DFT results

Within PBEsol, K4NiP2 (R-3m) (remark: not the ground state) is found to have a volume of 32 Å³/atom.
orthorhombic Ba2 H1 O3 V1 (Immm) was studied in HSE06, where its volume equals 15 Å³/atom.
cubic Al1 Nb6 Pb1 (Pm-3) was studied in HSE06, where its volume equals 18 Å³/atom.
triclinic C6H5ClN2 (P-1) was studied in rVV10, where its volume equals 11 Å³/atom. As measured, it has a volume of 12.61 Å³/atom (123 K, diffraction).
cubic Laves phase UOs2 was studied in PBEsol+U, where its volume equals 17 Å³/atom. Measurements on it find a volume of 17.68 Å³/atom (diffraction).
monoclinic As4 Be1 Mg1 Pb1 Si1 (C2) was studied in PBEsol, where its volume equals 23 Å³/atom.
TiV5Mo2 (I4/mmm) was studied in r²SCAN+rVV10, where its volume equals 14 Å³/atom.
Within PBEsol, cubic Ta1 Ti1 W4 (F-43m) is found to have a volume of 17 Å³/atom.
trigonal Nb1 S5 Se1 Sn2 (P3m1) was studied in rev-vdW-DF2, where its volume equals 22 Å³/atom.
Within r2SCAN, orthorhombic Cu2 S2 Si1 Te1 (Imm2) is found to have a volume of 20 Å³/atom.
Ti (Fm-3m) was studied in r2SCAN, where its volume equals 17 Å³/atom. As measured, Ti (P63/mmc) has a volume of 17.66 Å³/atom (diffraction).
Within MACE-MPA-0 (machine-learned potential), orthorhombic Mg2 S3 Se1 Zn2 (Cmm2) is found to have a volume of 23 Å³/atom.
Within r²SCAN+D3(BJ), monoclinic Ga4 S3 Se1 (C2/m) (C2/m order with 44% unlike pairs) is found to have a volume of 22 Å³/atom.
Within r2SCAN, tetragonal Au1 Pt5 (P4/mmm) is found to have a volume of 16 Å³/atom.
Within HSE06, tetragonal Ag1 Al3 Mg4 (P4/mmm) is found to have a volume of 19 Å³/atom.
hexagonal Al1 Fe6 Si1 (P-6m2) was studied in PBEsol, where its volume equals 11 Å³/atom.